At the DFT-PBE level, Sc2AlN3 [Immm] shows a volume of 10.6 Å³ per atom.
At the DFT-PBEsol level, CsBiF6 [R-3] shows a volume of 19.0 Å³ per atom. As measured, it has a volume of 18.78 Å³/atom (diffraction).
At the PET-OMat-S (machine-learned potential) level, MgCd2O3 [P-3m1] shows a volume of 12.3 Å³ per atom.
According to DFT (LDA), CoTi [Pm-3m, #221] (remark: doubtful) has a volume of 12.2 Å³ per atom.
According to SevenNet-0 (machine-learned potential), Ge2BiSbTe2Se3 [Cm, #8] has a volume of 30.4 Å³ per atom.
According to PET-OMAD-S (machine-learned potential), MgO [F-43m, #216] has a volume of 12.0 Å³ per atom. In experiments on MgO (Fm-3m), the volume is 9.35 Å³/atom (300 K, diffraction).
At the WC level, CdAs2 [I4_122, #98] shows a volume of 24.6 Å³ per atom.
According to DFT-PBEsol, Zn6SeSTe4 [C2, #5] has a volume of 25.4 Å³ per atom.
According to DFT-PBEsol, ordered Cd0.5Zn0.5S [P3m1, #156] has a volume of 21.9 Å³ per atom.
At the PET-OMAD-S (machine-learned potential) level, SnGe [Iba2] shows a volume of 25.9 Å³ per atom.
At the DFT (r2SCAN) level, ordered Ta0.5Nb0.5O2 [Pmmm, #47] shows a volume of 11.8 Å³ per atom.
According to PET-OMat-S+D3(BJ) (machine-learned potential), ordered Ge0.5Si0.5P [Cm, #8] has a volume of 19.5 Å³ per atom.
At the EAM (force field) level, AuCu2 [P-3m1] shows a volume of 13.2 Å³ per atom.
According to DFT (r2SCAN), CdHg3SeSTe2 [Cm, #8] has a volume of 31.5 Å³ per atom.
According to DFT-PBEsol, PbSiGe2 [P-4m2, #115] has a volume of 25.8 Å³ per atom.
According to SevenNet-l3i5 (machine-learned potential), InAlO3 [Cm, #8] has a volume of 11.8 Å³ per atom.